Computed values

trigonal Nb₆CN₂ in #162 | BLYP | average volume per atom 14.3 Å³ per atom
merenskyite (PdTe₂), uniaxially strained by -2.25% along [0001] | LDA | average volume per atom 23.2 Å³ per atom; vs expt.: unstrained PdTe2 (P-3m1): volume 23.90 Å³/atom (113 K, diffraction)
LuScAu2O6 in P2/m, +4.5% biaxial strain in the (100) plane | LDA | average volume per atom 13.9 Å³ per atom
Cs2AuI in Cmcm | PET-MAD-S 1.6 (machine-learned potential) | average volume per atom 49.2 Å³ per atom
BaCd2C3N6 in C2/m | BLYP | average volume per atom 16.4 Å³ per atom
trigonal AlSiP in #156, (0001) plane strained biaxially by -4.5% | PET-MAD-S 1.6+D3(BJ) (machine-learned potential) | average volume per atom 18.9 Å³ per atom
trigonal SiGe in #164 | LAK | average volume per atom 22.1 Å³ per atom
trigonal In₅GaAs₆ in #157 | PET-OMat-S (machine-learned potential) | average volume per atom 28.6 Å³ per atom
trigonal Hf₂TiIr₉ in #164 | PET-OMAD-S (machine-learned potential) | average volume per atom 14.8 Å³ per atom
monoclinic GeSi₃C₃Sn in #8 | PBEsol | average volume per atom 13.8 Å³ per atom
tetragonal HfTaNbC₃ in #99 | AM05 | average volume per atom 11.4 Å³ per atom
tetragonal ScHf₂Rh₃ in #123 | PBEsol | average volume per atom 16.7 Å³ per atom
orthorhombic NbSbS in #71 | PET-MAD-S 1.6 (machine-learned potential) | average volume per atom 20.3 Å³ per atom
Ga6P5Sb in P3m1 | r2SCAN | average volume per atom 21.6 Å³ per atom
rhombohedral CuSnS₃ in #148, uniaxially strained by -0.75% along [0001] | HSE06+D3(BJ) | average volume per atom 19.7 Å³ per atom
orthorhombic Rb₂Cu₂TeSe in #38 | PBEsol | average volume per atom 34.5 Å³ per atom
hexagonal SnAs in #194 | PBEsol | average volume per atom 23.7 Å³ per atom
orthorhombic Mg₂LiCuV₂O₈ in #38 | r2SCAN | average volume per atom 10.8 Å³ per atom
orthorhombic MoIr₂ in #63 | SevenNet-l3i5 (machine-learned potential) | average volume per atom 15.0 Å³ per atom
rhombohedral BaMg₂As₂O₈ in #148 | r2SCAN+D3(BJ)-ATM | average volume per atom 12.8 Å³ per atom
monoclinic YLuGe₂O₇ in #5 | mBEEF | average volume per atom 13.8 Å³ per atom
monoclinic CrAu₄ in #12, (001) plane strained biaxially by +3% | HISS | average volume per atom 17.7 Å³ per atom
tetragonal HfNbO₄ in #119, under 12 GPa pressure | r2SCAN | average volume per atom 12.7 Å³ per atom
rhombohedral PtTe in #160 | r2SCAN | average volume per atom 22.6 Å³ per atom; vs expt.: PtTe (P63/mmc): volume 19.93 Å³/atom (diffraction)